MACE-MPA-0 (machine-learned potential) predicts that BaAl2TiO6 in R32 (remark: without LO-TO splitting) has a highest optical phonon frequency at Γ of 769 cm^-1.
PET-OMAD-S (machine-learned potential) predicts that LiCaAgAl in F-43m (P = 5 GPa) (remark: without LO-TO splitting) has a highest optical phonon frequency at Γ of 344 cm^-1.
PET-OMAD-S (machine-learned potential) predicts that a nanosheet of NbSSe (remark: without LO-TO splitting) has a highest optical phonon frequency at Γ of 356 cm^-1.
DFT (PBEsol) gives Cd3ZnS4 in P-43m (+1% biaxial strain in the (001) plane) (remark: without LO-TO splitting) a highest optical phonon frequency at Γ of 295 cm^-1.
DFT (PBE) predicts that SnGeO4 in I-4m2 ([001] axis strained uniaxially by -1.2%) (remark: without LO-TO splitting) has a highest optical phonon frequency at Γ of 749 cm^-1.
SCAN gives cubic zinc telluride (remark: without LO-TO splitting) a highest optical phonon frequency at Γ of 183 cm^-1. Experiment gives it a highest zone-centre phonon of 177 cm⁻¹ (zinc blende, single crystal, 300 K, off-resonance Raman).
DFT (PBEsol) gives a nanosheet of HfZrS4 (uniaxial strain of +2.4% parallel to the shortest primitive vector) (remark: without LO-TO splitting) a highest optical phonon frequency at Γ of 327 cm^-1.
rigid-ion Morse (force field) gives Ba2ZrTiO6 in P4mm (ε_biax = -3% in the (110) plane, all other strains zero) (remark: doubtful; without LO-TO splitting) a highest optical phonon frequency at Γ of 1047 cm^-1.
DFT (PBEsol) predicts that Zn2SSe in P3m1 (+3% biaxial strain in the (0001) plane) (remark: without LO-TO splitting) has a highest optical phonon frequency at Γ of 322 cm^-1.
DFT (PBEsol) predicts that MgZnTe2 in P-4m2 (ε_biax = +3% in the (001) plane, all other strains zero) (remark: without LO-TO splitting) has a highest optical phonon frequency at Γ of 250 cm^-1.
PET-OMAD-S+D3(BJ) (machine-learned potential) gives indium monotelluride (InTe) in P6_3/mmc (ε_biax = -3.6% in the (0001) plane, all other strains zero) (remark: without LO-TO splitting) a highest optical phonon frequency at Γ of 224 cm^-1.
MACE-MPA-0+D3(BJ) (machine-learned potential) predicts that AsNbO4 in P-1 (remark: without LO-TO splitting) has a highest optical phonon frequency at Γ of 847 cm^-1.
DFT (PBEsol) predicts that B20 CoSi in P213 (on the lattice of CoGe) (remark: without LO-TO splitting) has a highest optical phonon frequency at Γ of 366 cm^-1. As measured, unstrained CoSi (P213) has a highest zone-centre phonon of 420 cm⁻¹ (single crystal, infrared reflectivity).
SevenNet-l3i5 (machine-learned potential) predicts that Zn2SnGeO6 in R3 (remark: without LO-TO splitting) has a highest optical phonon frequency at Γ of 657 cm^-1.
PET-OMat-S (machine-learned potential) predicts that marcasite iron ditelluride in Pnnm ([010] axis strained uniaxially by -3%) (remark: without LO-TO splitting) has a highest optical phonon frequency at Γ of 277 cm^-1.
PET-OMAD-S (machine-learned potential) gives Nb2CSi in R-3m (remark: without LO-TO splitting) a highest optical phonon frequency at Γ of 644 cm^-1.
PET-OMat-S (machine-learned potential) predicts that tin(IV) nitride (Sn3N4) in P31c (remark: without LO-TO splitting) has a highest optical phonon frequency at Γ of 743 cm^-1.
DFT (PBEsol) gives Ge3Si in P3m1 (remark: without LO-TO splitting) a highest optical phonon frequency at Γ of 390 cm^-1.
DFT (PBE) gives a sheet of WS2 (+1.6% uniaxial strain in its plane, at right angles to a shortest lattice vector) (remark: without LO-TO splitting) a highest optical phonon frequency at Γ of 423 cm^-1.
r2SCAN meta-GGA predicts that LaFeSi in P4/nmm (remark: without LO-TO splitting) has a highest optical phonon frequency at Γ of 384 cm^-1.
PET-OMat-S (machine-learned potential) gives FePt2Pd in P4/mmm (constrained to the FePt2Ni lattice) (remark: without LO-TO splitting) a highest optical phonon frequency at Γ of 274 cm^-1.
MACE-MPA-0 (machine-learned potential) predicts that NiAgCu2 in R3m (remark: without LO-TO splitting) has a highest optical phonon frequency at Γ of 240 cm^-1.
GFN1-xTB (tight binding) predicts that WMoS2Se2 in Pm (remark: without LO-TO splitting) has a highest optical phonon frequency at Γ of 426 cm^-1.
DFT (PBE) predicts that CSiO4 in I-4 (remark: without LO-TO splitting) has a highest optical phonon frequency at Γ of 1072 cm^-1.
DFT (PBEsol) predicts that SrPbTi2O6 in P4/mmm (+2.25% biaxial strain in the (001) plane, other dimensions held) (remark: without LO-TO splitting) has a highest optical phonon frequency at Γ of 708 cm^-1.
PET-OMAD-S (machine-learned potential) predicts that CSi3 in P-4m2 (remark: without LO-TO splitting) has a highest optical phonon frequency at Γ of 649 cm^-1.
DFT (PBEsol) predicts that BaPbPBr in Pmm2 (remark: without LO-TO splitting) has a highest optical phonon frequency at Γ of 263 cm^-1.
DFT (PBEsol) predicts that orthorhombic barium titanium oxide (remark: without LO-TO splitting) has a highest optical phonon frequency at Γ of 520 cm^-1. Measurements on it find a highest zone-centre phonon of 532 cm⁻¹ (Raman scattering).
PET-OMat-S (machine-learned potential) gives VTi2MoSi8 in P4/mmm (remark: without LO-TO splitting) a highest optical phonon frequency at Γ of 365 cm^-1.
PET-OMAD-S+D3(BJ) (machine-learned potential) gives Mo2SSe2Te in P3m1 (P = 6 GPa) (remark: without LO-TO splitting) a highest optical phonon frequency at Γ of 441 cm^-1.
PET-OMat-S (machine-learned potential) gives PbSnSSe in Pmm2 (ε_biax = -2.25% in the (001) plane, all other strains zero) (remark: without LO-TO splitting) a highest optical phonon frequency at Γ of 152 cm^-1.
DFT (PBEsol) gives KLaRu2O6 in Amm2 (+1.2% biaxial strain in the (001) plane) (remark: without LO-TO splitting) a highest optical phonon frequency at Γ of 747 cm^-1.